Simulation summary

| crystal | symmetry | system | functional | remark | result | experiment |
|---|---|---|---|---|---|---|
| WMoS3Se | P3m1 | biaxial ε∥ = +3%, (0001) plane | PBE+D3(BJ) | doubtful | mean electronic relative permittivity 13.07; long-wavelength refractive index (mean over directions) 3.615 | - |
| LiPSe2 | Cm | - | PBE | - | mean distance from the P site to its 5 nearest neighbours 2.655 Å | - |
| CdTeMoO6 | - | sheet, in-plane uniaxial ε = +3%, ⊥ shortest lattice translation | r2SCAN | - | energy relative to the unstrained cell 1.226 meV/atom; uniaxial stress, positive in tension 1.450 N/m | - |
| SnGeSi4 | P3m1 | - | PBE | - | bulk modulus 70 GPa | - |
| LaBiAl2O6 | P4/nbm | - | PBEsol | - | hole mass (harmonic mean over directions) 1.017 m_e; highest zone-centre vibration of the computed cell 744.4 cm⁻¹; energy relative to the I-42m order 3.831 meV/atom | - |
| tetragonal CaO2 | I4/mmm | - | MACE-MPA-0 (machine-learned potential) | doubtful: the cell is unstable against strain in DFT | bulk modulus 71 GPa | - |
| GeSb2Te4 | I-4m2 | - | PBEsol | - | volume 30.7 Å³/atom | - |
| AuAg | Pm-3m | - | EAM (force field) | - | volume 17.2 Å³/atom | - |
| wurtzite indium monophosphide | - | - | r2SCAN | - | calculated band gap 1.34 eV | InP (P63mc): band gap = 1.42 eV (nanostructure, 300 K, photoluminescence) |
| In3GaAlSb5 | Cm | - | PBE | - | lowest optical phonon at the zone centre (negative if imaginary) 36.64 cm⁻¹ | - |
| lutetium orthotantalate | Pc | - | PBE | doubtful: it includes the strain energy of another functional's geometry | formation energy -3.19 eV/atom | - |
| 2H-aluminum monophosphide | - | - | PBE | - | mean electron effective mass 0.33 m_e | - |
| vacancy-ordered double perovskite cesium hexaiodoplatinate(IV) | - | same cell size and shape as Rb2PtI6 | PBE | - | mean electron effective mass 0.38 m_e | - |
| MnFe2 | Fmmm | - | PW91 | - | density of states within about 0.2 eV of the Fermi level 1.083 states/eV per atom; mean Fermi velocity 3.016 10⁵ m/s; spin polarisation near the Fermi level 51.61 %; largest spin moment on one atom 2.284 μB | - |
| Mn3Co2O5 | R-3m | -2.25% biaxial strain in the (11-20) plane, other dimensions held | PBE | - | net magnetic moment 1.80 μB/atom | - |
| tantalum monophosphide | I4_1md | - | PET-MAD-S 1.6 (machine-learned potential) | - | volume 15.7 Å³/atom | - |
| WZrTe4 | P2_1/m | - | PBE+D3(BJ) | - | formation energy -0.43 eV/atom | - |
| SnGeS3Se | Ima2 | under biaxial strain of +3% in the (001) plane, other dimensions fixed | r2SCAN | - | calculated band gap 0.33 eV | - |
| HfSn2S6 | C2/m | at 6 GPa | PET-OMat-S+D3(BJ) (machine-learned potential) | - | volume 19.8 Å³/atom | - |
| TiW6 | Fmmm | biaxial ε∥ = +2.4%, (001) plane | EAM (force field) | - | volume 16.6 Å³/atom | - |
| Cs2PNO6 | Pm | - | SevenNet-0 (machine-learned potential) | - | lowest optical phonon at the zone centre (negative if imaginary) 23.63 cm⁻¹ | - |
| CuAlAsCl | R3m | biaxial ε∥ = +2.4%, (0001) plane | PBEsol+U | - | volume 22.0 Å³/atom | - |
| CdPb3O4 | - | sheet | PBEsol | doubtful | electron affinity 2.33 eV | - |
| MgCu3O4 | Amm2 | - | r2SCAN | - | net magnetic moment 0.36 μB/atom | - |